DFT results

We ran HSE on SrCO₃ [R3m] (+2% uniaxial strain along [1-100]) (remark: without LO-TO splitting) and found that its highest-frequency Γ mode without LO–TO splitting is 1485 cm^-1. Experiment gives unstrained SrCO3 (Pnma) a highest zone-centre phonon of 1546 cm⁻¹ (298 K, Raman spectroscopy).

When Cu₂GaAlO₄ [P6̄m2] is calculated with GGA-PBEsol (remark: without LO-TO splitting), the highest-frequency Γ mode without LO–TO splitting is 819 cm^-1.

When Ru₂GeZn [P4/mmm] is calculated with HSE (remark: without LO-TO splitting), the highest-frequency Γ mode without LO–TO splitting is 227 cm^-1.

We ran r²SCAN on CaZrIr₂ [P4/mmm] (-3% biaxial strain in the (001) plane) (remark: without LO-TO splitting) and found that its highest-frequency Γ mode without LO–TO splitting is 255 cm^-1.

We ran EAM (force field) on TiAl3 [Pmmm] (remark: doubtful: it relaxed to a cell whose proportions differ from the given one's by over 8%; without LO-TO splitting) and found that its highest-frequency Γ mode without LO–TO splitting is 285 cm^-1.

We ran rVV10 on TiHfS2Se2 [P-3m1] (at 6 GPa) (remark: without LO-TO splitting) and found that its highest-frequency Γ mode without LO–TO splitting is 343 cm^-1.

We ran PET-OMAD-S (machine-learned potential) on Mg₃ZnGe₂O₈ [R3̄m] (remark: without LO-TO splitting) and found that its highest-frequency Γ mode without LO–TO splitting is 741 cm^-1.

When HfMo₂O₈ [P3̄m1] (-2.4% biaxial strain in the (0001) plane) is calculated with r2SCAN+D3(BJ) (remark: without LO-TO splitting), the highest-frequency Γ mode without LO–TO splitting is 1052 cm^-1.

When LaCo₃Pd₂ [Cmmm] (-2% uniaxial strain along [010]) is calculated with r²SCAN (remark: without LO-TO splitting), the highest-frequency Γ mode without LO–TO splitting is 286 cm^-1.

We ran HSE on VRuCuZn [F-43m] (remark: doubtful; without LO-TO splitting) and found that its highest-frequency Γ mode without LO–TO splitting is 227 cm^-1.

We ran HSE on Nb2MoZn [P4/mmm] (remark: without LO-TO splitting) and found that its highest-frequency Γ mode without LO–TO splitting is 259 cm^-1.

We ran GGA-PBEsol on MgHfNiZn [F4̄3m] (on the lattice of MgHfPtZn) (remark: without LO-TO splitting) and found that its highest-frequency Γ mode without LO–TO splitting is 254 cm^-1.